Simulation summary

Compound  Space group  System  Functional  Remark  Result  experiment
SiGe  P3m1  neutral Ge vacancy (site 1 of 3), under +1.5% of biaxial strain in the (0001) plane ({111} on the underlying cubic axes), 24-atom cell  DFT (PBE)  -  computed gap between the highest occupied and lowest unoccupied levels 0.000 eV  -
KHg2  Imma  (110) surface, 10.8 Å film  DFT-LDA  doubtful  electronic density of states near the Fermi level (within about 0.2 eV) 0.475 states/eV per atom  -
(100) Al4Sr surface  I4/mmm  thickness t = 4.4 Å  PBE+D3  doubtful  electronic density of states near the Fermi level (within about 0.2 eV) 0.604 states/eV per atom  -
(010) SnPb2S3 surface  P21/m  thickness t = 6.3 Å  DFT (PBE)  -  valence band maximum below the vacuum level 4.39 eV  -
(11-20) CuPt-ordered In0.5Al0.5P surface  -  thickness t = 6.0 Å  PBE+D3(BJ)  -  valence band maximum below the vacuum level 5.35 eV  -
LiGaSSe  Pmn21  (100) surface, 3.9 Å film  DFT (PBE)  doubtful: it includes the strain energy of another functional's geometry  surface energy per unit area 0.23 J/m2  -
In2SbBi  P4mm  atomically thin sheet, 1 layer thick  PBEsol+D3  -  work function 4.49 eV  -
(10-10) Zn2Ag surface  P63/mmc  thickness t = 4.4 Å  r2SCAN meta-GGA  -  surface energy per unit area 0.97 J/m2  -
(11-20) Al2B3As5 surface  R3m  thickness t = 5.4 Å  PBE+D3(BJ)  doubtful: it includes the strain energy of another functional's geometry  surface energy per unit area 0.99 J/m2  -
(10-10) In2AlGa3N6 surface  P31m  thickness t = 14.8 Å  PET-MAD-S 1.6 (machine-learned potential)  -  surface energy per unit area 1.61 J/m2  -
MoSeTe  R3m  -  r2SCAN meta-GGA  -  hole conductivity effective mass (directional harmonic mean) 0.985 mₑ  -
ordered Ta0.5Nb0.5SeSI2  -  atomically thin sheet  r2SCAN meta-GGA  -  valence band maximum below the vacuum level 5.28 eV  -
(101) Pb2Pd surface  I4/mcm  thickness t = 9.1 Å  MACE-MPA-0 (machine-learned potential)  -  surface energy per unit area 0.50 J/m2  -
(11-20) SnPb4Se5 surface  R-3m  thickness t = 8.6 Å  DFT (PBEsol)  -  electron affinity χ 3.76 eV  -
ordered NbAs0.5P0.5  Cm  -  r2SCAN meta-GGA  -  electronic density of states near the Fermi level (within about 0.4 eV) 0.256 states/eV per atom  -
L11 CuNi  -  -  DFT (PBEsol)  doubtful  electronic density of states near the Fermi level (within about 0.4 eV) 0.916 states/eV per atom  -
BAl3P2As2  P3m1  Si replacing B (SiB), substitution level 1/4  r2SCAN meta-GGA  -  a 3.828 Å; c-axis lattice parameter 12.57 Å; average distance from the dopant site to its nearest neighbor 2.262 Å; relative change in volume per atom 2.481 %  -
wurtzite GaP  P63mc  -  HSE06 hybrid DFT  -  computed energy band gap 2.07 eV  GaP (P63mc): band gap = 2.19 eV (nanostructure, film, 10 K, photoluminescence excitation)
HfZr2N3  I4/mmm  -  PET-OMat-S (machine-learned potential)  without LO-TO splitting  highest optical phonon frequency at Γ 487 cm^-1  -
(100) rutile titanium dioxide surface  P42/mnm  thickness t = 11.5 Å  RPBE  -  valence band maximum below the vacuum level 7.49 eV  TiO2 (P42/mnm): ionisation energy = 8.2 eV ((110) face)
(001) Cu2Rh surface  I4/mmm  thickness t = 21.8 Å  PW91  -  computed energy band gap 0.00 eV  -
ordered In0.25Ga0.25Al0.5N  P3m1  -  HSEsol  -  computed max. energy gap near E_F 2.428 eV; computed gap between the highest occupied and lowest unoccupied levels 2.428 eV  -
(100) ordered Sc0.6Al0.4N surface  C2/m  thickness t = 8.8 Å  PET-OMAD-S (machine-learned potential)  -  surface energy per unit area 2.95 J/m2  -
(11-20) MgS2 surface  R-3m  thickness t = 7.9 Å  DFT (PBEsol)  -  electron affinity χ 4.10 eV  -